First-principles data

| Crystal | Space group | System | Theory | Remark | Result | expt. |
|---|---|---|---|---|---|---|
| GaVO3 | P-1 | temperature: 300 | Boltzmann equation in PET-OMat, on a structure that the potential relaxed and DFT didn't | without scattering by spins | mean lattice thermal conductivity at 300 K by the Boltzmann equation in a learned potential 20.75 W/(m K); lattice thermal conductivity in its best direction at 300 K by the Boltzmann equation in a learned potential 31.48 W/(m K); lattice thermal conductivity in its worst direction at 300 K by the Boltzmann equation in a learned potential 13.90 W/(m K); ratio of the best direction's lattice thermal conductivity to the worst's at 300 K by the Boltzmann equation in a learned potential 2.26; mean lattice thermal conductivity with one isotope of each element at 300 K by the Boltzmann equation in a learned potential 20.97 W/(m K); lattice thermal conductivity along a at 300 K by the Boltzmann equation in a learned potential 31.47 W/(m K) | - |
| RaMg₂P₂ | P3̄m1 | temperature: 300 | Boltzmann equation in PET-MAD, on a structure that the potential relaxed and DFT didn't | - | mean lattice thermal conductivity at 300 K by the Boltzmann equation in a learned potential 4.20 W/(m K); lattice thermal conductivity in its best direction at 300 K by the Boltzmann equation in a learned potential 5.07 W/(m K); lattice thermal conductivity in its worst direction at 300 K by the Boltzmann equation in a learned potential 2.47 W/(m K); ratio of the best direction's lattice thermal conductivity to the worst's at 300 K by the Boltzmann equation in a learned potential 2.05; mean lattice thermal conductivity with one isotope of each element at 300 K by the Boltzmann equation in a learned potential 4.26 W/(m K); mean width of the phonons, as a share of their frequency, at 300 K by the Boltzmann equation in a learned potential 1.77 % | - |
| LiMnAlF6 | P42nm | temperature: 300 | Boltzmann equation in PET-OMat, on a structure that the potential relaxed and DFT didn't | - | mean lattice thermal conductivity at 300 K by the Boltzmann equation in a learned potential 2.32 W/(m K); lattice thermal conductivity in its best direction at 300 K by the Boltzmann equation in a learned potential 2.46 W/(m K); lattice thermal conductivity in its worst direction at 300 K by the Boltzmann equation in a learned potential 2.05 W/(m K); ratio of the best direction's lattice thermal conductivity to the worst's at 300 K by the Boltzmann equation in a learned potential 1.20; mean lattice thermal conductivity with one isotope of each element at 300 K by the Boltzmann equation in a learned potential 2.32 W/(m K); mean width of the phonons, as a share of their frequency, at 300 K by the Boltzmann equation in a learned potential 6.96 % | - |
| Mg₂ZnAs₂ | I4₁/acd | temperature: 300 | Boltzmann equation in PET-MAD, on a structure that the potential relaxed and DFT didn't | - | mean lattice thermal conductivity at 300 K by the Boltzmann equation in a learned potential 0.92 W/(m K); lattice thermal conductivity in its best direction at 300 K by the Boltzmann equation in a learned potential 0.98 W/(m K); lattice thermal conductivity in its worst direction at 300 K by the Boltzmann equation in a learned potential 0.80 W/(m K); ratio of the best direction's lattice thermal conductivity to the worst's at 300 K by the Boltzmann equation in a learned potential 1.22; mean lattice thermal conductivity with one isotope of each element at 300 K by the Boltzmann equation in a learned potential 0.92 W/(m K); mean width of the phonons, as a share of their frequency, at 300 K by the Boltzmann equation in a learned potential 3.88 % | - |
| SnVBO4 | Pnma | temperature: 300 | Boltzmann equation in PET-OMat, on a structure that the potential relaxed and DFT didn't | - | mean lattice thermal conductivity at 300 K by the Boltzmann equation in a learned potential 4.83 W/(m K); lattice thermal conductivity in its best direction at 300 K by the Boltzmann equation in a learned potential 5.89 W/(m K); lattice thermal conductivity in its worst direction at 300 K by the Boltzmann equation in a learned potential 3.90 W/(m K); ratio of the best direction's lattice thermal conductivity to the worst's at 300 K by the Boltzmann equation in a learned potential 1.51; mean lattice thermal conductivity with one isotope of each element at 300 K by the Boltzmann equation in a learned potential 4.89 W/(m K); mean width of the phonons, as a share of their frequency, at 300 K by the Boltzmann equation in a learned potential 1.84 % | - |
| GeO2 | Pnma | temperature: 300 | Boltzmann equation in PET-MAD, on a structure that the potential relaxed and DFT didn't | - | mean lattice thermal conductivity at 300 K by the Boltzmann equation in a learned potential 26.00 W/(m K); lattice thermal conductivity in its best direction at 300 K by the Boltzmann equation in a learned potential 41.69 W/(m K); lattice thermal conductivity in its worst direction at 300 K by the Boltzmann equation in a learned potential 15.25 W/(m K); ratio of the best direction's lattice thermal conductivity to the worst's at 300 K by the Boltzmann equation in a learned potential 2.73; mean lattice thermal conductivity with one isotope of each element at 300 K by the Boltzmann equation in a learned potential 27.18 W/(m K); mean width of the phonons, as a share of their frequency, at 300 K by the Boltzmann equation in a learned potential 0.90 % | GeO2 (P42/mnm): thermal conductivity = 52.9 W/(m K) (film, 1100 nm, along c, 300 K, time-domain thermoreflectance) |
| ordered Mg₂.₇₅Hg₀.₂₅As₂ | C2 | temperature: 300 | Boltzmann equation in PET-MAD, on a structure that the potential relaxed and DFT didn't | - | mean lattice thermal conductivity at 300 K by the Boltzmann equation in a learned potential 0.97 W/(m K); lattice thermal conductivity in its best direction at 300 K by the Boltzmann equation in a learned potential 1.03 W/(m K); lattice thermal conductivity in its worst direction at 300 K by the Boltzmann equation in a learned potential 0.93 W/(m K); ratio of the best direction's lattice thermal conductivity to the worst's at 300 K by the Boltzmann equation in a learned potential 1.11; mean lattice thermal conductivity with one isotope of each element at 300 K by the Boltzmann equation in a learned potential 0.97 W/(m K); mean width of the phonons, as a share of their frequency, at 300 K by the Boltzmann equation in a learned potential 2.32 % | - |
| Ga₃AsTe₃ | Amm2 | temperature: 300 | Boltzmann equation in PET-MAD, on a structure that the potential relaxed and DFT didn't | - | mean lattice thermal conductivity at 300 K by the Boltzmann equation in a learned potential 2.52 W/(m K); lattice thermal conductivity in its best direction at 300 K by the Boltzmann equation in a learned potential 4.23 W/(m K); lattice thermal conductivity in its worst direction at 300 K by the Boltzmann equation in a learned potential 1.37 W/(m K); ratio of the best direction's lattice thermal conductivity to the worst's at 300 K by the Boltzmann equation in a learned potential 3.08; mean lattice thermal conductivity with one isotope of each element at 300 K by the Boltzmann equation in a learned potential 2.55 W/(m K); mean width of the phonons, as a share of their frequency, at 300 K by the Boltzmann equation in a learned potential 1.70 % | - |
| Mg₄TiW₂O₁₂ | R3̄ | temperature: 300 | Boltzmann equation in PET-MAD, on a structure that the potential relaxed and DFT didn't | - | mean lattice thermal conductivity at 300 K by the Boltzmann equation in a learned potential 3.17 W/(m K); lattice thermal conductivity in its best direction at 300 K by the Boltzmann equation in a learned potential 3.23 W/(m K); lattice thermal conductivity in its worst direction at 300 K by the Boltzmann equation in a learned potential 3.05 W/(m K); ratio of the best direction's lattice thermal conductivity to the worst's at 300 K by the Boltzmann equation in a learned potential 1.06; mean lattice thermal conductivity with one isotope of each element at 300 K by the Boltzmann equation in a learned potential 3.18 W/(m K); mean width of the phonons, as a share of their frequency, at 300 K by the Boltzmann equation in a learned potential 4.40 % | - |
| HfRu₂P₂ | Pnma | temperature: 300 | Boltzmann equation in PET-OMat, on a structure that the potential relaxed and DFT didn't | - | mean lattice thermal conductivity at 300 K by the Boltzmann equation in a learned potential 5.79 W/(m K); lattice thermal conductivity in its best direction at 300 K by the Boltzmann equation in a learned potential 6.48 W/(m K); lattice thermal conductivity in its worst direction at 300 K by the Boltzmann equation in a learned potential 5.19 W/(m K); ratio of the best direction's lattice thermal conductivity to the worst's at 300 K by the Boltzmann equation in a learned potential 1.25; mean lattice thermal conductivity with one isotope of each element at 300 K by the Boltzmann equation in a learned potential 5.87 W/(m K); mean width of the phonons, as a share of their frequency, at 300 K by the Boltzmann equation in a learned potential 1.25 % | - |
| CsCuO | I4/mmm | temperature: 300 | Boltzmann equation in PET-MAD, on a structure that the potential relaxed and DFT didn't | - | mean lattice thermal conductivity at 300 K by the Boltzmann equation in a learned potential 1.20 W/(m K); lattice thermal conductivity in its best direction at 300 K by the Boltzmann equation in a learned potential 1.41 W/(m K); lattice thermal conductivity in its worst direction at 300 K by the Boltzmann equation in a learned potential 1.09 W/(m K); ratio of the best direction's lattice thermal conductivity to the worst's at 300 K by the Boltzmann equation in a learned potential 1.29; mean lattice thermal conductivity with one isotope of each element at 300 K by the Boltzmann equation in a learned potential 1.20 W/(m K); mean width of the phonons, as a share of their frequency, at 300 K by the Boltzmann equation in a learned potential 4.60 % | - |
| Cs₅SiBiAs₂ | P2₁/m | temperature: 300 | Boltzmann equation in PET-MAD, on a structure that the potential relaxed and DFT didn't | - | mean lattice thermal conductivity at 300 K by the Boltzmann equation in a learned potential 0.22 W/(m K); lattice thermal conductivity in its best direction at 300 K by the Boltzmann equation in a learned potential 0.30 W/(m K); lattice thermal conductivity in its worst direction at 300 K by the Boltzmann equation in a learned potential 0.16 W/(m K); ratio of the best direction's lattice thermal conductivity to the worst's at 300 K by the Boltzmann equation in a learned potential 1.93; mean lattice thermal conductivity with one isotope of each element at 300 K by the Boltzmann equation in a learned potential 0.24 W/(m K); mean width of the phonons, as a share of their frequency, at 300 K by the Boltzmann equation in a learned potential 6.52 % | - |
| CuPd₃O₄ | C222₁ | temperature: 300 | Boltzmann equation in PET-MAD, on a structure that the potential relaxed and DFT didn't | - | mean lattice thermal conductivity at 300 K by the Boltzmann equation in a learned potential 31.98 W/(m K); lattice thermal conductivity in its best direction at 300 K by the Boltzmann equation in a learned potential 35.37 W/(m K); lattice thermal conductivity in its worst direction at 300 K by the Boltzmann equation in a learned potential 29.53 W/(m K); ratio of the best direction's lattice thermal conductivity to the worst's at 300 K by the Boltzmann equation in a learned potential 1.20; mean lattice thermal conductivity with one isotope of each element at 300 K by the Boltzmann equation in a learned potential 33.57 W/(m K); mean width of the phonons, as a share of their frequency, at 300 K by the Boltzmann equation in a learned potential 0.67 % | - |
| magnesium silicon nitride | Pna2₁ | temperature: 300 | Boltzmann equation in PET-MAD, on a structure that the potential relaxed and DFT didn't | - | mean lattice thermal conductivity at 300 K by the Boltzmann equation in a learned potential 50.11 W/(m K); lattice thermal conductivity in its best direction at 300 K by the Boltzmann equation in a learned potential 51.55 W/(m K); lattice thermal conductivity in its worst direction at 300 K by the Boltzmann equation in a learned potential 47.48 W/(m K); ratio of the best direction's lattice thermal conductivity to the worst's at 300 K by the Boltzmann equation in a learned potential 1.09; mean lattice thermal conductivity with one isotope of each element at 300 K by the Boltzmann equation in a learned potential 52.29 W/(m K); mean width of the phonons, as a share of their frequency, at 300 K by the Boltzmann equation in a learned potential 0.45 % | - |
| PdGe₂O₆ | P3̄1m | temperature: 300 | Boltzmann equation in PET-MAD, on a structure that the potential relaxed and DFT didn't | - | mean lattice thermal conductivity at 300 K by the Boltzmann equation in a learned potential 33.24 W/(m K); lattice thermal conductivity in its best direction at 300 K by the Boltzmann equation in a learned potential 34.02 W/(m K); lattice thermal conductivity in its worst direction at 300 K by the Boltzmann equation in a learned potential 32.84 W/(m K); ratio of the best direction's lattice thermal conductivity to the worst's at 300 K by the Boltzmann equation in a learned potential 1.04; mean lattice thermal conductivity with one isotope of each element at 300 K by the Boltzmann equation in a learned potential 34.90 W/(m K); mean width of the phonons, as a share of their frequency, at 300 K by the Boltzmann equation in a learned potential 0.81 % | - |
| YSi5O | R-3m | temperature: 300 | Boltzmann equation in PET-MAD, on a structure that the potential relaxed and DFT didn't | - | mean lattice thermal conductivity at 300 K by the Boltzmann equation in a learned potential 20.24 W/(m K); lattice thermal conductivity in its best direction at 300 K by the Boltzmann equation in a learned potential 26.45 W/(m K); lattice thermal conductivity in its worst direction at 300 K by the Boltzmann equation in a learned potential 7.82 W/(m K); ratio of the best direction's lattice thermal conductivity to the worst's at 300 K by the Boltzmann equation in a learned potential 3.38; mean lattice thermal conductivity with one isotope of each element at 300 K by the Boltzmann equation in a learned potential 20.90 W/(m K); mean width of the phonons, as a share of their frequency, at 300 K by the Boltzmann equation in a learned potential 0.70 % | - |